First-principles data

Q: What does r2SCAN meta-GGA give for Cu4YGd (Imm2)?
A: The net magnetization is 0.00 μB per atom.

Task: estimate the r2SCAN meta-GGA result for Al3Mn (P-1) (non-spin-polarized).
Answer: crystallographic density D_x 3.91 g cm⁻³, E_coh 3.56 eV/atom and N(E_F) 0.48 per eV per atom
As measured, Al3Mn (phase not stated) has a density of 3.896 g/cm³ (X-ray).

Q: What does r2SCAN meta-GGA give for a (111) slab of NiYC2 (Amm2) (remark: on the YNi side of (111), next to Ni and Y)?
A: The r2SCAN final-state (FS) energy of H2 split into neighbouring adsorbates is -0.94 eV.

Task: estimate the r²SCAN+rVV10 result for Sc7As2Te2 (Imm2).
Answer: bulk modulus B_0 82 GPa

Q: What does r2SCAN meta-GGA give for a (0001) slab of V6CN2 (P-31m)?
A: The specific surface energy is 3.34 J/m^2.

Q: What does r2SCAN meta-GGA give for Ba2CaSeO6 (Fm-3m)?
A: The volume is 13.8 Å^3/atom.

Task: estimate the a Pourbaix diagram (r²SCAN, with tabulated energies of ions and oxides) result for In9Cu11 (P2/m) (pH: 7).
Answer: Gibbs free energy relative to the stable Pourbaix phases at 0 V and pH 7 0.28 eV/atom, fraction of non-O, non-H atoms dissolved or released as gas at pH 7 and 0 V 0.00 % and volume ratio of oxygen-containing solid products to the parent phase at pH 7 and 0 V 1.7

Q: What does the study of a defect (r²SCAN, along one configuration coordinate) give for Mg on Ti's site in Sr4Ti3O10 (I4/mmm)?
A: The defect luminescence FWHM at 300 K is 0.65 eV and the Huang–Rhys parameter S of the defect center is 19.2.

Q: What does r2SCAN meta-GGA give for YGa3S6 (R-3)?
A: The bulk modulus B_0 is 67 GPa.

Task: estimate the r2SCAN meta-GGA result for Er3Rh2In3 (P-62m).
Answer: formation enthalpy -0.80 eV/atom

Q: What does the study of adsorption in HSE06+D4 (starting from r²SCAN's structures) give for a (001) slab of Zn4Zr3Mg (I4/mmm)?
A: The HSE06-D4 E_ad of S is -3.46 eV.

Task: estimate the r²SCAN+rVV10 result for V-phase AlSc2Si2.
Answer: formation enthalpy -0.76 eV/atom

Q: What does r2SCAN meta-GGA give for the (01-15) surface of Zr5Tl2C3 (R-3m)?
A: The specific surface energy is 1.87 J/m^2.

Q: What does HSE06 hybrid DFT give for weberite-type TaY3O7 (C222_1)?
A: The calculated band gap E_g is 5.18 eV.

Q: What does r²SCAN+rVV10 give for VTeS (R3m)?
A: The crystallographic density D_x is 5.48 g cm⁻³, the energy above the lowest-energy combination of other phases is 191 meV per atom, the E_coh is 4.22 eV/atom and the N(E_F) is 0.22 per eV per atom.

Task: estimate the r2SCAN meta-GGA result for a (110) slab of PdCa3N (Pm-3m).
Answer: specific surface energy 0.78 J/m^2

Q: What does r2SCAN meta-GGA give for a (010) slab of Hg3TeS2 (Cc)?
A: The specific surface energy is 0.16 J/m^2.

Task: estimate the a hydrogen-like model (on r²SCAN's band mass) result for interstitial Mg in β-Ga2O3 (C2/m) (remark: a hydrogen-like estimate).
Answer: DD-RSH-CAM donor ionization energy 0.03 eV and deepest defect level from the nearest band edge (DD-RSH-CAM) 0.12 eV

Task: estimate the r2SCAN meta-GGA result for CrZn11Cd4Se16 (I222).
Answer: formation enthalpy -0.79 eV/atom

Q: What does HSE06+D3 give for Al2CaSrSi2N6 (P1)?
A: The calculated minimum direct band gap is 4.66 eV, the calculated band-gap energy (incl. SOC) is 4.66 eV, the crystallographic density D_x is 3.83 g cm⁻³ and the energy above the lowest-energy combination of other phases is 9 meV per atom.

Q: What does HSE06 hybrid DFT give for SnThN (P4/nmm)?
A: The formation enthalpy is -1.29 eV/atom.

Task: estimate the r2SCAN meta-GGA result for Sn7Cu5 (I4mm).
Answer: crystallographic density D_x 7.83 g cm⁻³, energy above the lowest-energy combination of other phases 154 meV per atom, E_coh 3.37 eV/atom and N(E_F) 0.33 per eV per atom

Task: estimate the r²SCAN+rVV10 result for AgLa4Te3 (P2/c).
Answer: net magnetization 0.00 μB per atom

Task: estimate the r2SCAN meta-GGA result for Ga3IrN20O56 (P1).
Answer: formation enthalpy -0.35 eV/atom

Q: What does HSE06 hybrid DFT give for kesterite SnBeCu2Se4?
A: The calculated band gap E_g is 1.30 eV.

Task: estimate the r²SCAN+D4 result for Ir2La4Br (R-3m).
Answer: calculated band gap E_g 0.00 eV

Task: estimate the r²SCAN0 result for InSc7Y8O24 (P-1).
Answer: calculated band gap E_g 7.60 eV

Task: estimate the DFT (PBEsol) result for ordered TiGe0.5Si0.5 (P2_1/m).
Answer: shear modulus of elasticity 92 GPa and modulus of elasticity in tension 229 GPa

Task: estimate the the study of a defect (r²SCAN, against HSE06's band edges) result for hydrogen in an interstitial position in Mo3Bi2O12 (P2_1/c).
Answer: defect formation energy E_f (E_F at midgap, most favorable chemical potentials) -0.16 eV

Task: estimate the r2SCAN meta-GGA result for Ca9Ge3O2 (P-3m1).
Answer: shear modulus of elasticity 45 GPa and modulus of elasticity in tension 105 GPa

Q: What does r2SCAN meta-GGA give for Mg2GeSiN4 (Pmn21)?
A: The volume is 11.1 Å^3/atom.

Task: estimate the r²SCAN+rVV10 result for Mn2NbS6 (C2/m).
Answer: volume 18.8 Å^3/atom